| Formula | Symmetry | Case | observed | Functional | Calculated band gap [eV] |
|---|---|---|---|---|---|
| Co1 Pt7 | I4/mmm, no. 139 | - | - | DFT-HSE06 | 0.00 |
| Au4 Ba1 Pt1 | Cmmm, no. 65 | at 4 GPa | - | DFT-r2SCAN | 0.00 |
| strontium aluminate (SrAl2O4) | Fd-3m, no. 227 | - | SrAl2O4 (P21): optical gap 6.5 eV (onset of fundamental absorption in VUV spectra) | DD-RSH-CAM | 6.85 |
| Be1 Cd2 Te3 | Cc, no. 9 | - | - | WC | 1.35 |
| silver aluminum selenide (AgAlSe2) | R-3m, no. 166 | on the lattice of AgAlS2 | unstrained AgAlSe2 (chalcopyrite, I-42d): band gap 2.55 eV | DFT-PBEsol | 0.75 |
| Au1 Hf1 In1 | F-43m, no. 216 | +2% biaxial strain in the (001) plane, other dimensions held | - | DFT (LDA) | 0.31 |
| MgAl2O4 spinel | Fd-3m | +2% uniaxial strain along [110], other dimensions held | - | mTASK | 8.03 |
| RhGaS | Pmn21 | - | - | AM05 | 0.25 |
| Al3 Ni1 Pt1 Zn1 Zr3 | P-6, no. 174 | - | - | DFT-PBEsol | 0.00 |
| Al4 Ni1 Rh1 Ru2 | Pmm2, no. 25 | - | - | HISS | 0.00 |
| Ge5 Si3 W4 | Imm2, no. 44 | - | - | optB88-vdW | 0.00 |
| Ba1 Ga2 S2 Se2 | Cccm, no. 66 | - | - | SCAN | 2.49 |